Computed values

Within GGA-PBEsol, zincblende mercury telluride is found to have a bulk modulus of 42 GPa. Measurements on it find a bulk modulus of 42.3 GPa. Within PET-OMAD-S (machine-learned potential), TiVGa5 (space group Pmc2_1, orthorhombic) (ε_biax = +1% in the (010) plane) is found to have a volume of 15.6 Å³/atom. Within SevenNet-0+D3(BJ) (machine-learned potential), CdI2-type magnesium bromide is found to have a bulk modulus of 17 GPa. Within MACE-MPA-0 (machine-learned potential), Li2MnCoP2 (space group P-4m2) (-0.5% biaxial strain in the (001) plane) is found to have an energy relative to the unstrained cell of 0.325 meV/atom and a mean in-plane stress, positive in tension of -0.797 GPa. Within PET-OMat-S (machine-learned potential), ScNbSi4 (space group I4/mmm) is found to have a shear modulus (Hill average) of 69.92 GPa and a Young's modulus (Hill average) of 172.8 GPa. NbMoN2 (space group Pmm2, orthorhombic) was studied in MACE-MPA-0 (machine-learned potential), where its lowest optical phonon at the zone centre (negative if imaginary) equals 175.6 cm⁻¹. Within GGA-PBE, Si3Sn (space group Cm, monoclinic) is found to have a density of states within about 0.2 eV of the Fermi level of 0.430 states/eV per atom. Within revPBE, SrHfP2 (space group R-3m, rhombohedral) is found to have a lowest optical phonon at the zone centre (negative if imaginary) of 95.56 cm⁻¹.